{"compound": "Ga3BSb4", "space_group": "R3m", "method": "DFT-PBEsol", "V/N [Å³ per atom]": 26.3}
{"compound": "PtCoGeSi", "space_group": "P21", "method": "PET-OMat-S (machine-learned potential)", "V/N [Å³ per atom]": 13.8}
{"compound": "CsRbCl2", "space_group": "P4/mmm", "method": "PET-MAD-S 1.6 (machine-learned potential)", "V/N [Å³ per atom]": 33.0}
{"compound": "TiHfO4", "space_group": "Cmmm", "system": "+0.8% biaxial strain in the (001) plane", "method": "DFT-PBEsol", "V/N [Å³ per atom]": 11.5}
{"compound": "hexagonal GaS", "system": "-1.5% biaxial strain in the (0001) plane", "method": "DFT (LDA)", "V/N [Å³ per atom]": 20.2, "lab value": "unstrained GaS (P63/mmc): volume = 21.57 Å³/atom (diffraction)"}
{"compound": "HTaO3", "space_group": "R-3c", "method": "DFT-r2SCAN", "V/N [Å³ per atom]": 8.9}
{"compound": "Y4Sb2Te3", "space_group": "P-43m", "method": "DFT (LDA)", "V/N [Å³ per atom]": 37.0}
{"compound": "Y3InC", "space_group": "Pm-3m", "method": "revPBE", "V/N [Å³ per atom]": 24.2}
{"compound": "Pb2SeTe", "space_group": "P4mm", "system": "-1% uniaxial strain along [001]", "method": "DFT-PBEsol", "V/N [Å³ per atom]": 31.0}
{"compound": "δ-NbN", "system": "at 2.5 GPa", "method": "PET-OMat-S (machine-learned potential)", "V/N [Å³ per atom]": 11.0, "lab value": "NbN (Fm-3m) at ambient pressure: volume = 10.50 Å³/atom (diffraction)"}
{"compound": "GaInN2", "space_group": "P3m1", "method": "PET-OMat-S+D3(BJ) (machine-learned potential)", "V/N [Å³ per atom]": 13.6}
{"compound": "ScB5N6", "space_group": "R32", "method": "PBE+D3(BJ)", "V/N [Å³ per atom]": 9.4}
{"compound": "hexagonal Y2O3", "space_group": "P-3m1", "system": "at 10 GPa", "method": "DFT-PBE", "V/N [Å³ per atom]": 12.9, "lab value": "Y2O3 (Ia-3) at ambient pressure: volume = 14.90 Å³/atom (295 K, diffraction)"}
{"compound": "Pb2Ti2P3F3", "space_group": "Pmmm", "method": "DFT-PBEsol", "V/N [Å³ per atom]": 17.3}
{"compound": "ilmenite-type MgSnO3", "space_group": "R-3", "method": "DFT-PBEsol", "V/N [Å³ per atom]": 11.3}
{"compound": "Ti4SSe5Te2", "space_group": "Pm", "method": "PBE+D3(BJ)", "V/N [Å³ per atom]": 21.9}